Task: estimate the PBEsol result for HfZrNbN$_3$ (P3m1, No. 156) (+4.5% axial strain along [0001] at fixed cross-section).
Answer: calculated band gap 0.00 eV

Task: estimate the mBJ result for Sr$_2$HfPbO$_6$ (Fm$\bar{3}$m, No. 225) (under an applied pressure of 4.5 GPa).
Answer: calculated band gap 4.20 eV

Q: What does GW (G0W0 from PBE) give for NaBiF6 (Fm-3m)?
A: The calculated band gap is 6.97 eV.

Q: What does GLLB-SC give for BaAl$_2$ZrO$_6$ (P2$_1$/m, No. 11) (under an applied pressure of 3 GPa)?
A: The calculated band gap is 5.05 eV.

Q: What does HSE06@PBE give for an atomically thin sheet of Sb$_3$InSe$_2$Te$_4$?
A: The calculated band gap is 0.88 eV.

Task: estimate the HSEsol result for an atomically thin sheet of SnSSe.
Answer: calculated band gap 1.66 eV

Task: estimate the optB86b-vdW result for SbVS$_4$ (P6$_3$/mmc, No. 194) (using the SbVSe$_4$ cell parameters).
Answer: calculated band gap 0.00 eV

Q: What does PBEsol give for an atomically thin sheet of ZnWO$_4$ (in-plane strain: +2%, biaxial)?
A: The calculated band gap is 3.39 eV.

Task: estimate the HSE06@PBE result for ordered Cd$_{0.5}$Hg$_{0.5}$S (Cm, No. 8) (-0.5% [100] uniaxial strain).
Answer: calculated band gap 1.19 eV

Q: What does HSE03 give for Y2HfTiO7 (Cm) (-1% biaxial strain in the (010) plane)?
A: The calculated band gap is 5.64 eV.

Task: estimate the PBE result for RuPtGeSi (P2$_1$, No. 4) ((010) biaxial strain, ε$_∥$ = -2.25%, ε$_⊥$ = 0).
Answer: calculated band gap 0.00 eV

Q: What does PBEsol give for TaOS (Pmn2$_1$, No. 31) (under an applied pressure of 1.5 GPa)?
A: The calculated band gap is 0.00 eV.

Task: estimate the PBEsol result for Y$_3$GaN$_4$ (R$\bar{3}$m, No. 166).
Answer: calculated band gap 0.57 eV

Q: What does r2SCAN give for OsNi$_2$Si (Fm$\bar{3}$m, No. 225)?
A: The calculated band gap is 0.00 eV.

Q: What does GLLB-SC give for BaPbTi$_2$O$_6$ (P4/mmm, No. 123)?
A: The calculated band gap is 3.54 eV.

In the lab, AgInO2 (R-3m) shows a band gap of 1.9 eV (α, delafossite).
Q: What does HSE06@PBE give for delafossite AgInO$_2$?
A: The calculated band gap is 1.50 eV.

Q: What does HSE03 give for BaCaZr2O6 (Amm2)?
A: The calculated band gap is 4.64 eV.

Q: What does HSEsol give for La$_3$YO$_6$ (P3m1, No. 156) (biaxially strained by +0.5% in the (0001) plane)?
A: The calculated band gap is 5.36 eV.

Task: estimate the GW (G0W0 from PBE) result for ordered AlIn$_{0.5}$Ga$_{0.5}$O$_3$ (R3, No. 146) (under an applied pressure of 6 GPa).
Answer: calculated band gap 5.43 eV

As measured, YPO4 (I41/amd) has an optical gap of 8.55 eV (powder, 7 K, exciton peak in VUV luminescence excitation spectrum).
Q: What does PBEsol give for hexagonal YPO4 (P6222)?
A: The calculated band gap is 5.54 eV.

Task: estimate the PBEsol result for Sr$_2$RuPbO$_6$ (P4/mmm, No. 123) (using the Ba$_2$RuPbO$_6$ cell parameters).
Answer: calculated band gap 0.00 eV

Task: estimate the LDA result for Si$_7$C (Amm2, No. 38).
Answer: calculated band gap 0.00 eV

Q: What does r2SCAN+D3(BJ) give for TaWMo$_2$Se$_8$ (Pmm2, No. 25) (biaxially strained by +1.5% in the (010) plane)?
A: The calculated band gap is 0.00 eV.

Task: estimate the r2SCAN result for AgGa (Cmmm, No. 65) (using the AgAl cell parameters).
Answer: calculated band gap 0.00 eV

Q: What does PBE0@PBE give for GeBiSb$_3$Te$_7$ (P3m1, No. 156) (biaxially strained by +0.5% in the (0001) plane) (remark: doubtful: the step to a band edge, which was taken from another method's bands, may not hold here)?
A: The calculated band gap is 0.77 eV.

Task: estimate the PBE0@PBE result for GaAl6BP8 (P-42m).
Answer: calculated band gap 2.67 eV

Q: What does PBE give for spinel ZnIn$_2$O$_4$ (Fd$\bar{3}$m, No. 227)?
A: The calculated band gap is 1.16 eV.

Q: What does PBEsol give for Mg5HgSTe2Se3 (Cm) (-1.2% biaxial strain in the (100) plane)?
A: The calculated band gap is 1.29 eV.

Q: What does PBE give for MnFeNi$_6$ (P4/mmm, No. 123) (biaxially strained by +1.2% in the (001) plane)?
A: The calculated band gap is 0.00 eV.

Q: What does PBE+U give for Ba$_2$FeTaO$_6$ (P4/mmm, No. 123) (under an applied pressure of 12 GPa)?
A: The calculated band gap is 0.00 eV.

Task: estimate the RPBE result for TaSbO5 (Pm).
Answer: calculated band gap 1.45 eV

Q: What does PBE0@PBE give for ordered Sn$_{0.5}$Ge$_{0.5}$S$_{0.5}$Se$_{1.5}$ (P3m1, No. 156)?
A: The calculated band gap is 1.25 eV.